Calculated properties

compound	space group	theory	remark	result	observed
InZr3C	#221	PBEsol	-	Poisson's ratio (Hill average) 0.260	-
GaNi4Fe2Mn	#38	r²SCAN	-	Poisson's ratio (Hill average) 0.378; longitudinal speed of sound in a polycrystal 5.230 km/s; transverse speed of sound in a polycrystal 2.318 km/s; elastic Debye temperature 342.2 K	-
antifluorite diberyllium carbide	-	PBEsol	-	Poisson's ratio (Hill average) 0.084; longitudinal speed of sound in a polycrystal 14.47 km/s; transverse speed of sound in a polycrystal 9.754 km/s; elastic Debye temperature 1684 K	Poisson's ratio 0.1
Sr3Ru4Sn4	I-43m	PBEsol	-	Poisson's ratio (Hill average) 0.314	-
Cs2KIrF6	Fm-3m	BLYP	-	Poisson's ratio (Hill average) 0.296; longitudinal speed of sound in a polycrystal 3.323 km/s; transverse speed of sound in a polycrystal 1.788 km/s; elastic Debye temperature 217.8 K	-
ZrAg3NaSe4	#215	PBEsol	-	Poisson's ratio (Hill average) 0.370; longitudinal speed of sound in a polycrystal 3.099 km/s; transverse speed of sound in a polycrystal 1.407 km/s; elastic Debye temperature 157.8 K	-
Y3GeC	Pm-3m	r²SCAN	-	Poisson's ratio (Hill average) 0.195; longitudinal speed of sound in a polycrystal 5.813 km/s; transverse speed of sound in a polycrystal 3.578 km/s; elastic Debye temperature 417.9 K	-
K2SCl6	#225	PBEsol	-	Poisson's ratio (Hill average) 0.269; longitudinal speed of sound in a polycrystal 3.422 km/s; transverse speed of sound in a polycrystal 1.924 km/s; elastic Debye temperature 218.2 K	-
pyrite-type palladium diselenide	-	r²SCAN	-	Poisson's ratio (Hill average) 0.419; longitudinal speed of sound in a polycrystal 3.933 km/s; transverse speed of sound in a polycrystal 1.466 km/s; elastic Debye temperature 181.9 K	-
Pu2SeS	#123	PBEsol	-	Poisson's ratio (Hill average) 0.269; longitudinal speed of sound in a polycrystal 3.575 km/s; transverse speed of sound in a polycrystal 2.011 km/s; elastic Debye temperature 235.8 K	-
rocksalt vanadium(III) nitride	-	optPBE-vdW	-	Poisson's ratio (Hill average) 0.280; longitudinal speed of sound in a polycrystal 9.258 km/s; transverse speed of sound in a polycrystal 5.119 km/s; elastic Debye temperature 821.8 K	Debye temperature 420 K (B1, calorimetric, computed per mole of metal atoms only, low-temperature specific heat); VN (Fm-3m): Poisson's ratio 0.256 (film, VRH average of measured elastic constants)
CuMo3	#223	PBEsol	-	Poisson's ratio (Hill average) 0.315; longitudinal speed of sound in a polycrystal 6.300 km/s; transverse speed of sound in a polycrystal 3.272 km/s; elastic Debye temperature 449.2 K	-
CoMoTaTi	#216	PBEsol	-	Poisson's ratio (Hill average) 0.302; longitudinal speed of sound in a polycrystal 5.643 km/s; transverse speed of sound in a polycrystal 3.007 km/s; elastic Debye temperature 410.3 K	-
A15 PtV3	-	r²SCAN	-	Poisson's ratio (Hill average) 0.299; longitudinal speed of sound in a polycrystal 6.018 km/s; transverse speed of sound in a polycrystal 3.223 km/s; elastic Debye temperature 448.0 K	-
PdRh2Se4	Fd-3m	PBEsol	-	Poisson's ratio (Hill average) 0.407	-
A15 trimolybdenum silicide	#223	r²SCAN	-	Poisson's ratio (Hill average) 0.274; longitudinal speed of sound in a polycrystal 7.091 km/s; transverse speed of sound in a polycrystal 3.957 km/s; elastic Debye temperature 537.0 K	Debye temperature 450 K
Ag2Hg6BiSbO12	R-3	PBEsol	doubtful: two programs disagree under PBEsol	Poisson's ratio (Hill average) 0.357; transverse speed of sound in a polycrystal 1.352 km/s; elastic Debye temperature 181.4 K	-
CdMgRb2F6	#225	PBEsol	-	Poisson's ratio (Hill average) 0.287; longitudinal speed of sound in a polycrystal 4.886 km/s; transverse speed of sound in a polycrystal 2.672 km/s; elastic Debye temperature 359.1 K	-
chromium selenide bromide (CrSeBr)	#59	rVV10	-	Poisson's ratio (Hill average) 0.218	-
Au6Cu	I4/mmm	EAM (force field)	-	Poisson's ratio (Hill average) 0.409; longitudinal speed of sound in a polycrystal 3.302 km/s; transverse speed of sound in a polycrystal 1.296 km/s; elastic Debye temperature 172.6 K	-
Fe3As	#221	PBEsol	-	Poisson's ratio (Hill average) 0.328	-
NiRhGe	#216	PBEsol	-	Poisson's ratio (Hill average) 0.362; longitudinal speed of sound in a polycrystal 5.385 km/s; transverse speed of sound in a polycrystal 2.506 km/s; elastic Debye temperature 347.2 K	-
Mn4Be3Si3O12Se	#218	PBEsol	not the ground state	Poisson's ratio (Hill average) 0.344; longitudinal speed of sound in a polycrystal 7.158 km/s; transverse speed of sound in a polycrystal 3.494 km/s; elastic Debye temperature 504.1 K	-
CrLaF6	#225	PBEsol	-	Poisson's ratio (Hill average) 0.337	-
Ir4ZrHf	#216	MACE-MPA-0 (machine-learned potential)	-	Poisson's ratio (Hill average) 0.345; longitudinal speed of sound in a polycrystal 4.597 km/s; transverse speed of sound in a polycrystal 2.233 km/s; elastic Debye temperature 291.1 K	-
Ti2Co3IrPt2	C2/m	r²SCAN	doubtful	Poisson's ratio (Hill average) 0.283; longitudinal speed of sound in a polycrystal 5.344 km/s; transverse speed of sound in a polycrystal 2.937 km/s; elastic Debye temperature 409.4 K	-
Sc2Ir6B	Fm-3m	HSE06	-	Poisson's ratio (Hill average) 0.259; longitudinal speed of sound in a polycrystal 5.478 km/s; transverse speed of sound in a polycrystal 3.125 km/s; elastic Debye temperature 427.7 K	-
CoRuNi2Si2	Pmn21	r²SCAN	-	Poisson's ratio (Hill average) 0.328; longitudinal speed of sound in a polycrystal 6.343 km/s; transverse speed of sound in a polycrystal 3.210 km/s; elastic Debye temperature 475.1 K	-
Ba2RuAlO6	Fm-3m	r²SCAN	not the ground state	Poisson's ratio (Hill average) 0.254; longitudinal speed of sound in a polycrystal 6.815 km/s; transverse speed of sound in a polycrystal 3.911 km/s; elastic Debye temperature 560.1 K	-
ScBa3O	#221	PBEsol	-	Poisson's ratio (Hill average) 0.274; longitudinal speed of sound in a polycrystal 3.266 km/s; transverse speed of sound in a polycrystal 1.822 km/s; elastic Debye temperature 188.3 K	-
SnTi3C	#221	PBEsol	-	Poisson's ratio (Hill average) 0.378; longitudinal speed of sound in a polycrystal 5.967 km/s; transverse speed of sound in a polycrystal 2.642 km/s; elastic Debye temperature 361.8 K	-
NbIr3	R-3m	PBEsol	-	Poisson's ratio (Hill average) 0.230; longitudinal speed of sound in a polycrystal 5.846 km/s; transverse speed of sound in a polycrystal 3.461 km/s; elastic Debye temperature 466.7 K	-